GaAlN2 in R3m, ε_biax = +1.6% in the (0001) plane, all other strains zero by M06-HF (remark: doubtful: the k-points may have missed a band edge, or a crossing of bands) -> calculated band gap 10.1 eV
RhRbSe2 in R-3m by MN15 -> calculated band gap 3.1 eV
GaAgPdBa in R3m by HSE -> calculated band gap 0.0 eV
PdSe2Br6 in P-1 by evGW@r2SCAN -> calculated band gap 3.0 eV
PtTe in R-3m, uniaxial strain ∥ [1-100]: +2.4%, transverse dimensions constant by HSE06+D3(BJ) -> calculated band gap 0.0 eV [expt.: unstrained PtTe (R-3m): band gap 0 eV (a metal, no gap)]
Ni2GeSi in Pmn2_1 by HSE -> calculated band gap 0.0 eV
MoZrS4 in Cm by LDA -> calculated band gap 0.0 eV
L12 Fe3Ge, +1.6% isotropic strain within the (001) plane by HSE -> calculated band gap 0.0 eV
Bi2Pb4O in I4/mmm, in the Ca4Bi2O lattice by r²SCAN -> calculated band gap 0.0 eV
Bi4Se4I3Cl in Cm by DD-r2SCANH -> calculated band gap 2.0 eV
half-Heusler SnPdHf, -1.2% isotropic strain within the (111) plane by GGA-PBEsol -> calculated band gap 0.3 eV
CaHfN2 in R-3m by HSE -> calculated band gap 1.5 eV